DFT results

rev-vdW-DF2 gives 2H-WSe2 (P63/mmc) a mean atomic volume of 21.0 A^3/atom. In the lab, it shows a volume of 20.26 Å³/atom (diffraction). PET-OMAD-S (machine-learned potential) predicts that Sn$_3$Ge$_3$Si$_4$ (Imm2) (+3.6% biaxial strain parallel to (100)) has a mean atomic volume of 26.1 A^3/atom. PET-OMat-S (machine-learned potential) gives Ni$_3$Pd (Pmmm) a mean atomic volume of 12.0 A^3/atom. PBEsol predicts that Sn$_7$Ge$_3$Si$_6$ (Pm) (+3% biaxial strain parallel to (010)) has a mean atomic volume of 27.4 A^3/atom. revPBE gives TiBaO$_3$ (Amm2) (at 4 GPa) a mean atomic volume of 13.3 A^3/atom. Measurements on TiBaO3 (Amm2) at ambient pressure find a volume of 12.85 Å³/atom (diffraction). PBE gives Hf$_2$CaSrO$_6$ (P4/mmm) (at 3 GPa) a mean atomic volume of 13.9 A^3/atom. SevenNet-0 (machine-learned potential) gives CuCsCl$_3$ (C222$_1$) (-0.5% biaxial strain parallel to (001)) a mean atomic volume of 28.7 A^3/atom. Measurements on unstrained CuCsCl3 (P6122) find a volume of 26.94 Å³/atom (diffraction). PET-MAD-S 1.6 (machine-learned potential) gives CdMgC$_{12}$ (P6/mmm) (at 15 GPa) a mean atomic volume of 10.0 A^3/atom. LDA gives AgCsF$_2$ (P4/mmm) a mean atomic volume of 19.2 A^3/atom. MACE-MPA-0 (machine-learned potential) gives HfSrO$_3$ (Imma) a mean atomic volume of 13.9 A^3/atom. LDA predicts that Sn$_5$CdSe$_6$ (Cmm2) has a mean atomic volume of 25.8 A^3/atom. GFN1-xTB (tight binding) predicts that Mo$_6$NaSe$_8$ (R-3) (-2.4% biaxial strain parallel to (0001)) has a mean atomic volume of 19.5 A^3/atom. As measured, unstrained Mo6NaSe8 (R-3) has a volume of 20.66 Å³/atom (300 K, diffraction). PBEsol gives Na2H2OS (Pm) a mean atomic volume of 14.0 A^3/atom. MACE-MPA-0 (machine-learned potential) gives Ir$_3$PtGe$_2$Si$_2$ (Amm2) a mean atomic volume of 14.5 A^3/atom. PBE+D3(BJ) predicts that In$_3$Te$_4$ (R-3m) (+1.6% biaxial strain parallel to (0001)) has a mean atomic volume of 30.6 A^3/atom. PBEsol predicts that Suzuki phase MnNa$_6$Cl$_8$ (-1.5% [110] uniaxial strain) has a mean atomic volume of 22.9 A^3/atom. Experiment gives unstrained MnNa6Cl8 (Fm-3m) a volume of 23.59 Å³/atom (diffraction). MACE-MPA-0 (machine-learned potential) predicts that Al$_2$AgCo (P4/mmm) (+1% [001] uniaxial strain) has a mean atomic volume of 13.8 A^3/atom. r2SCAN+D3(BJ) gives W2SSe3 (C2/m) a mean atomic volume of 19.9 A^3/atom. PBE predicts that CoDySi (Pnma) has a mean atomic volume of 16.5 A^3/atom. Experiment gives CoDySi (Pnma) a volume of 16.86 Å³/atom (diffraction). PET-OMat-S (machine-learned potential) predicts that hcp Y (P6$_3$/mmc) has a mean atomic volume of 32.9 A^3/atom. As measured, Y (P63/mmc) has a volume of 33.01 Å³/atom (diffraction). LDA predicts that Ti$_6$HfN$_7$ (I4/mmm) has a mean atomic volume of 9.5 A^3/atom. RPBE+D3 gives Li3PS4 (I-42m) (+1% uniaxial strain along [110]) a mean atomic volume of 19.2 A^3/atom. LDA gives 3R-MoSe$_2$ (R3m) (+1% biaxial strain parallel to (0001)) a mean atomic volume of 19.9 A^3/atom. PBE+D3(BJ) predicts that In$_4$Te$_2$SeS (P3m1) has a mean atomic volume of 31.4 A^3/atom. WC predicts that Co2Si-type Ni$_2$Ge (-3% biaxial strain parallel to (100)) has a mean atomic volume of 11.5 A^3/atom. SevenNet-0 (machine-learned potential) predicts that TiHfSr$_2$O$_6$ (P4/m) has a mean atomic volume of 13.1 A^3/atom. r2SCAN gives Si$_4$Ge$_3$C (P-43m) (-1.5% biaxial strain parallel to (001)) a mean atomic volume of 17.7 A^3/atom. PBEsol predicts that MnB$_2$ (P6/mmm) (+1.5% biaxial strain parallel to (0001)) has a mean atomic volume of 7.6 A^3/atom. Experiment gives unstrained MnB2 (P6/mmm) a volume of 7.92 Å³/atom (diffraction). PET-OMat-S (machine-learned potential) gives AlW (P-6m2) a mean atomic volume of 15.7 A^3/atom. PBEsol gives Ga$_4$CdZnO$_8$ (F-43m) (at 10 GPa) a mean atomic volume of 10.4 A^3/atom. LDA predicts that Sn$_2$NiCu$_2$Ag$_3$ (R3m) has a mean atomic volume of 15.6 A^3/atom. PBEsol predicts that ZrGeSi$_2$O$_8$ (C2/m) has a mean atomic volume of 9.4 A^3/atom.